Simulation summary

SevenNet-l3i5 (machine-learned potential) predicts that cubic Hf$_{2}$BaSrO$_{6}$ in Fm-3m, No. 225 has a volume of 15 Å³ per atom.

DFT-LDA gives rhombohedral ordered AlP$_{0.25}$As$_{0.75}$ in R3m, No. 160 (-1.5% biaxial strain in the (0001) plane) a volume of 21 Å³ per atom.

PBE+D3(BJ) gives LuOI in P4/nmm (+1% biaxial strain in the (001) plane) a volume of 23 Å³ per atom. When unstrained LuOI (P4/nmm) is measured, the volume is 22.80 Å³/atom (293 K, diffraction).

rigid-ion Morse (force field) predicts that monoclinic TiGe$_{2}$O$_{6}$ in C2, No. 5 has a volume of 18 Å³ per atom.

SevenNet-l3i5 (machine-learned potential) predicts that hexagonal FeTe has a volume of 18 Å³ per atom. In experiments on FeTe (P63/mmc), the volume is 17.67 Å³/atom (diffraction).

GFN1-xTB (tight binding) predicts that tetragonal Ga$_{2}$AlP$_{3}$ in I-4m2, No. 119 (+1% biaxial strain in the (001) plane) has a volume of 22 Å³ per atom.

PET-MAD-S 1.6 (machine-learned potential) gives TaSi3C4 in P3m1 a volume of 11 Å³ per atom.

DFT-LDA gives 3R-WS2 in R3m a volume of 17 Å³ per atom. Measurements on it find a volume of 17.74 Å³/atom (diffraction).

r²SCAN predicts that monoclinic RuHfSr$_{2}$O$_{6}$ in C2/m, No. 12 has a volume of 13 Å³ per atom.

GGA-PBE predicts that cubic Sn in Pm-3m, No. 221 has a volume of 29 Å³ per atom. Experimentally, Sn (I41/amd) has a volume of 27.05 Å³/atom (diffraction).

GGA-PBE predicts that trigonal GeHfO$_{4}$ in P-3m1, No. 164 (at 2 GPa) (remark: doubtful) has a volume of 25 Å³ per atom. As measured, GeHfO4 (I41/a) at ambient pressure has a volume of 10.34 Å³/atom (diffraction).

GGA-PBE predicts that tetragonal AgLuOS in I-4m2, No. 119 has a volume of 18 Å³ per atom.